compound & space group & system & method & remark & result & measured \\
\hline
CdHgZnTe3 (cadmium mercury zinc telluride) & P3m1 & - & revPBE & - & average volume per atom 35 Å^3/atom & - \\
TiO2 (titanium dioxide) & P42/nmc & on the lattice of HfO2 & mBJ & - & calculated bandgap 2.8 eV & unstrained TiO2 (phase not stated): band gap 3.0 eV (298 K) \\
CdZnSeTe & R3m & +2.4% biaxial strain in the (10-10) plane, other dimensions held & DFT-PBE & - & elastic strain energy 9.951 meV per atom; avg. in-plane stress (+ = tension) 2.121 GPa & - \\
GeSn2N4 & Pm & - & optB88-vdW & - & calculated bandgap 0.0 eV & - \\
NbSTe & P-6m2 & - & vdW-DF-C09 & doubtful: it includes the strain energy of another functional's geometry & formation enthalpy -0.9 eV/atom & - \\
Sr2ZrTiO6 & I4/m & at 1.5 GPa & DFT-PBEsol & - & a 5.600 Å; lattice constant c 8.067 Å; ρ_calc 5.387 g/cm^3; mean nearest-neighbour distance 2.093 Å; minimum distance from Sr to its nearest neighbors 2.582 Å; largest Sr–ligand distance in the first coordination shell 3.096 Å & - \\
LiFeP (lithium iron phosphide) & P4/nmm & - & DFT-PBEsol & - & N(E) within ~0.2 eV of EF 0.517 states/eV per atom & - \\
Pb2MoWO8 (lead molybdenum tungsten oxide) & I-4 & -2% uniaxial strain along [110] & DFT-PBE & - & average volume per atom 16 Å^3/atom & - \\
wurtzite indium bismuthide & - & - & DFT-PBEsol & - & average volume per atom 38 Å^3/atom & InBi (P4/nmm): volume 29.88 Å³/atom (diffraction) \\
HfZrH4 & Imma & - & DFT-r2SCAN & doubtful: the cells may differ in a second way, such as a distortion that only some of them made, so their differences needn't come from the stated change & average volume per atom 9 Å^3/atom & - \\
WSiC2 & P3m1 & - & DFT-PBEsol & - & a 3.093 Å; lattice constant c 16.65 Å; ρ_calc 8.518 g/cm^3; mean nearest-neighbour distance 1.934 Å; minimum distance from W to its nearest neighbors 2.012 Å; largest W–ligand distance in the first coordination shell 2.125 Å & - \\
ZrSe2 & P-3m1 & - & DFT (LDA) & - & average volume per atom 24 Å^3/atom & - \\
L12 LaTl3 & Pm-3m & - & DFT-PBEsol & - & N(E) within ~0.2 eV of EF 0.515 states/eV per atom; average electron speed at the Fermi level 6.567 10⁵ m/s; Voigt–Reuss–Hill shear modulus 22.14 GPa; aggregate Young's modulus Y (VRH) 57.89 GPa; elastic tensor component C11 73.02 GPa; elastic tensor component C12 38.57 GPa & - \\
AuBr (gold(I) bromide) & - & atomically thin sheet & DFT-HSE06 & - & E_vac − E_VBM 6.6 eV & - \\
MgPb2S2Se & Imm2 & - & DFT-PBEsol & - & a 3.999 Å; b-axis length 5.873 Å; lattice constant c 12.30 Å; ρ_calc 6.686 g/cm^3; mean nearest-neighbour distance 2.749 Å; minimum distance from Mg to its nearest neighbors 2.607 Å & - \\
H (hydrogen) & I4/mmm & -1.2% uniaxial strain along [001] & PET-MAD-S 1.6+D3(BJ) (machine-learned potential) & - & average volume per atom 14 Å^3/atom & - \\